DFT results

WC run on AlSb in F-43m, +1.6% biaxial strain in the (110) plane finished: volume = 30.2 Å³/atom; vs experiment: unstrained AlSb (F-43m): volume 28.86 Å³/atom (diffraction)
PBE0 run on CdO in P3m1 finished: theoretical band gap = 1.66 eV; vs experiment: CdO (Fm-3m): optical gap 2.1 eV (mostly optical data, may exceed electronic gap)
r2SCAN meta-GGA run on YHf2N3 in I4/mmm finished: density = 10.84 g/cm³, mean distance to the nearest neighbour = 2.252 Å, lattice constant a = 3.284 Å, mean distance from the Hf site to its 6 nearest neighbours = 2.304 Å
DFT-LDA run on ordered CuS0.5Te0.5 in P-4m2 finished: volume = 19.9 Å³/atom